We ran r2SCAN+D3(BJ) on SSeTa [R3m] and found that its computed energy gap is 0.0 eV. As measured, SSeTa (phase not stated) has a band gap of 0 eV (a metal, no gap).
We ran MACE-MPA-0 (machine-learned potential) on MgZnO2 [C2/m] and found that its E$_{f}$ is -2.1 eV atom⁻¹.
We ran PBE on Al$_{2}$CoNi [P4/mmm] (-3.6% biaxial strain in the (110) plane) and found that its average Fermi velocity is 4.489 10⁵ m/s, its highest spin moment of any atom is 0.000 μB and its avg. in-plane stress (+ = tension) is -2.271 GPa.
We ran PBEsol on NbSb2 [C2/m] (-0.8% biaxial strain in the (010) plane) and found that its electronic density of states near the Fermi level (within about 0.2 eV) is 0.154 states/eV per atom, its strain energy is 2.199 meV atom⁻¹ and its avg. in-plane stress (+ = tension) is -1.894 GPa.
When InP [P63mc] (on the lattice of InAs) is calculated with PET-OMat-S+D3(BJ) (machine-learned potential), the elastic stiffness c44 is 26.31 GPa, the Poisson's ratio ν$_{H}$ in the Hill approximation is 0.159, the polycrystalline longitudinal elastic wave velocity v$_{l}$ is 4.202 km s⁻¹, the isotropic aggregate V$_{S}$ is 2.675 km s⁻¹ and the θ$_{D}$ from elastic constants is 286.3 K. Experimentally, InP (zincblende, F-43m) has a Poisson's ratio of 0.37 (single crystal, 300 K, stress and strain within (111) plane, derived from measured elastic constants, ultrasound velocity). Experimentally, unstrained InP (F-43m) has a longitudinal speed of sound of 5.13 km/s, a transverse speed of sound of 3.1 km/s and a Debye temperature of 420 K.
When CuIn$_{2}$O$_{6}$Sn [P$\bar{6}$m2] (-0.5% biaxial strain in the (0001) plane) is calculated with r2SCAN, the magnetic moment is 0.1 μB per atom.
We ran GFN1-xTB (tight binding) on GeSi3 [P3m1] (+3% biaxial strain in the (0001) plane, other dimensions held) (remark: without LO-TO splitting) and found that its highest optical phonon frequency at Γ is 383 cm-1. In the lab, Si0.75Ge0.25 (diamond-type random alloy, Fd-3m) shows a highest zone-centre phonon of 502 cm⁻¹ (film, 300 K, Raman scattering).
We ran LDA on As$_{2}$Cl$_{2}$SbTa [P3m1] and found that its electronic density of states near the Fermi level (within about 0.2 eV) is 0.778 states/eV per atom.
We ran revPBE on CdO$_{6}$Sn$_{5}$ [P4mm] and found that its computed E$_{g}$^dir is 1.110 eV.
When ordered Ge$_{0.75}$Si$_{0.25}$ [P$\bar{4}$m2] (-2% biaxial strain in the (100) plane) is calculated with r2SCAN (remark: without LO-TO splitting), the highest optical phonon frequency at Γ is 417 cm-1.
When ordered KBr$_{0.5}$I$_{0.5}$ [P4/mmm] (+2.25% shear strain between [100] and [001]) is calculated with PBE, the computed E$_{g}$^dir is 3.355 eV.
When Sc5GaN6 [P-6m2] is calculated with PBEsol, the atomic volume is 13 A^3/atom.